Sn2Ge2Se5O3, sheet; PW91; work function φ: 5.28 eV
simple cubic germanium (001), 10.8 Å slab; PBE; work function φ: 4.15 eV [measured: Ge (diamond, Fd-3m): work function 4.7 eV ((001) face, UPS)]
Zn₃SiSe (No. 156), 2D slab, 1L; r²SCAN+D3(BJ) (remark: doubtful); work function φ: 4.62 eV
AuScGe (112̄0) (No. 186), 4.4 Å slab; PBE; work function φ: 4.30 eV
nickel monoaluminide (NiAl) (No. 166), (112̄0)-oriented surface, 9.5 Å slab; PBE; work function φ: 4.19 eV [measured: NiAl (CsCl structure (B2), Pm-3m): work function 4.81 eV ((110) face, photoemission low-energy cutoff)]
WNbC (112̄0) (No. 156), 7.7 Å slab; PBEsol; work function φ: 3.90 eV
MoW₂ (010) (No. 69), 8.9 Å slab; PBEsol; work function φ: 4.89 eV
AgSe (110) (No. 216), 4.2 Å slab; PBE; work function φ: 5.74 eV
Si₂CGe (010) (No. 8), 5.1 Å slab; LDA; work function φ: 5.31 eV
ordered YCI₀.₅Br₀.₅, tellurium replacing bromine (TeBr) in a sheet, 1 of 4 replaced; PBE (remark: doubtful); work function φ: 5.11 eV
L12 Cu₃Pt (111), 8.6 Å slab; PBE; work function φ: 4.95 eV
ordered Sn₀.₆Ge₀.₄ (100) (No. 127), 12.0 Å slab; r2SCAN; work function φ: 4.22 eV
Pb2SeTe (R-3m), (11-20) surface, 6.7 Å film; PBE; work function φ: 4.36 eV
indium metal (In), (001) thin film, ~11 Å thick, outermost In replaced by Al; r2SCAN (remark: doubtful); work function φ: 4.46 eV
RuMo (112̄0) (No. 187), 8.2 Å slab; PBEsol; work function φ: 4.25 eV
germanium monophosphide (GeP), tellurium replacing phosphorus (TeP) (site 1 of 3) in a sheet, 1 of 18 replaced; PBE (remark: doubtful); work function φ: 4.16 eV